Simulation summary

Calculations on PtAl8 in I4/mmm, #139 with MS1 yield a DOS within ~0.4 eV of EF of 0.374 states/eV per atom. Calculations on the (11-20) BaOsF6 surface in R-3, #148 (7.5 Å thin film) with HISS yield an E_vac − E_VBM of 7.67 eV. With SevenNet-l3i5 (machine-learned potential), we obtain for SrCaZrPbO6 in R3, #146 a modulus of rigidity (Hill average) of 54.72 GPa, an E_VRH of 142.3 GPa, an elastic stiffness c11 of 218.2 GPa, an elastic stiffness c12 of 103.8 GPa, an elastic stiffness c13 of 76.81 GPa and an elastic stiffness c33 of 149.3 GPa. With r²SCAN, we obtain for Fe_Mn in PdBi2MnO6 in R3, #146 (1/4 substitution) (remark: not the ground state; doubtful: the cells may be in different spin or electronic states, so their differences needn't come from the stated change) a total magnetization of the cell of 17 μ_B. Calculations on MgCd3S4 in P-4m2, #115 with GGA-PBEsol yield a calculated largest spacing between adjacent energy levels near the Fermi level of 1.455 eV and a calculated ε(lowest unoccupied) − ε(highest occupied) of 1.455 eV. Calculations on the (100) surface of FrRb4H5 in Immm (8.5 Å film) with GGA-PBEsol yield a CBM depth below vacuum of 0.88 eV. With MS2, we obtain for the (010) Ga2AlPAs2 surface in Imm2, #44 (5.9 Å thin film) an E_vac − E_VBM of 5.60 eV. With HSE, we obtain for Pb_Bi in trirutile-type MgBi2O6 (12.5% Pb substitution) a calculated largest spacing between adjacent energy levels near the Fermi level of 0.953 eV and a calculated ε(lowest unoccupied) − ε(highest occupied) of 0.000 eV. In experiments on MgBi2O6 (P42/mnm), the optical gap is 1.8 eV (at an unstated temperature, on a degenerate n-type polycrystal). With GGA-PBEsol, we obtain for the (100) surface of Ca3N2 in C2/m (4.9 Å film) an E_vac − E_VBM of 2.55 eV. With rev-vdW-DF2, we obtain for As substituting for Te (site 2 of 2) in Ge4SeTe3 in Cm (1 in 9) (remark: doubtful: it includes the strain energy of another functional's geometry) a ΔE_sub of 0.52 eV. Calculations on Lu_Sc (14-fold site) in Sc4PtPd2Zn in R-3m, #166 (1/16 substitution) with MACE-MPA-0 (machine-learned potential) yield a ΔE_sub of -0.05 eV. Calculations on the (311) BaBi3 surface in Pm-3m, #221 (7.6 Å thin film) with r²SCAN yield a surface energy σ of 0.33 J m⁻². Calculations on the (100) Mn4Co3Ni surface in I4/mmm, #139 (8.0 Å thin film) with HSE yield a DOS within ~0.2 eV of EF of 0.286 states/eV per atom, a spin polarization near the Fermi level of -10.17 % and a maximum local spin moment of 3.961 μ_B. With r²SCAN, we obtain for a neutral V vacancy (site 1 of 2) in V2NbTa2C5 in R3m (40-atom cell) a DOS within ~0.4 eV of EF of 0.358 states/eV per atom. With GGA-PBEsol, we obtain for the (10-10) surface of LaCu3Ge2 in P63/mmc (7.1 Å film) a DOS within ~0.2 eV of EF of 0.601 states/eV per atom. With r²SCAN, we obtain for Rh_Cu[0] in Rh2CuSi in P4/mmm, #123 (supercell size: 32 atoms) a DOS within ~0.4 eV of EF of 0.572 states/eV per atom. Calculations on the (001) ZrGa2Al3 surface in C2/c, #15 (15.6 Å thin film) with r²SCAN yield a mean nearest-neighbour distance of 2.654 Å, a slab thickness between the outermost nuclei of 14.12 Å and a minimum nearest-neighbour distance of 2.542 Å. Calculations on a neutral H interstitial in LaRuRhAs2 in I-4m2 (25-atom cell) with r²SCAN yield a DOS within ~0.4 eV of EF of 0.502 states/eV per atom. With r2SCAN+D3(BJ), we obtain for V_Se[0] (6-fold site) in Sb4Se3 in R-3m, #166 (supercell size: 28 atoms) a mean outward NN displacement Δr around the defect of -0.111 Å and a largest displacement magnitude among host-lattice atoms of 0.471 Å. Calculations on a (110)-cut slab of VCoAs (approximately 8 Å thick, indexed in the unit cell of the ordered structure) with r²SCAN (remark: doubtful) yield a net magnetization of 0.33 Bohr magnetons per atom. Calculations on the (10-10) Sc6WSb2 surface in P-62m, #189 (6.5 Å thin film) with mBEEF yield a work function of 3.23 eV. With AM05, we obtain for In_Sn in Zr6AuSn in Pm-3, #200 (1/4 substitution) (remark: doubtful: it includes the strain energy of another functional's geometry) a ΔE_sub of 0.63 eV. Calculations on fluorite-type PtSn2 with LDA yield a DOS within ~0.4 eV of EF of 0.366 states/eV per atom. With TASK, we obtain for RbIn4I5 in I4/m an electron band mass of 0.45 m0. With MACE-MPA-0 (machine-learned potential), we obtain for ZrRu2Si2 in I4/mmm, #139 a lowest q = 0 optical phonon frequency ν_opt (minus sign if imaginary) of 79.96 cm^-1. Calculations on a (001)-cut slab of TaSn (thickness ≈ 11 Å, Ga substituted for the outermost Sn) with r²SCAN yield a work function of 4.11 eV. Calculations on V_La[0] (next to 3 Pt) in La8IrPt5 in I-4, #82 (supercell size: 28 atoms) with GGA-PBEsol yield a DOS within ~0.4 eV of EF of 0.750 states/eV per atom. With r²SCAN, we obtain for Si substituting for Sb (3-fold site) in stibnite Sb2S3 in Pnma (1 in 16) a total magnetization of the cell of 1 μ_B and a maximum local spin moment of 0.262 μ_B. Calculations on a neutral In vacancy (next to 1 Ga, 1 S and 2 Se) in In3GaSe2S2 in Cm (24-atom cell) with optB86b-vdW yield a total magnetization of the cell of 0.947 μ_B and a maximum local spin moment of 0.149 μ_B. Calculations on Fe_V in MgV2P2O10 in C2/m, #12 (1/6 substitution) with GGA-PBEsol yield a total magnetization of the cell of 9 μ_B and a maximum local spin moment of 3.378 μ_B. Calculations on the (101) YB2C2 surface in I4/mcm, #140 (6.4 Å thin film) with r²SCAN yield a surface energy σ of 1.81 J m⁻². With r²SCAN, we obtain for Al_Zr (site 2 of 2) in Zr2Ta2WC5 in Cm, #8 (1/6 substitution) a cell length a of 5.517 Å, a lattice parameter b of 3.185 Å, a c-axis length of 13.16 Å, a ⟨dNN⟩ (dopant site, 6-fold coordination) of 2.246 Å and a relative change in volume per atom of -1.529 %.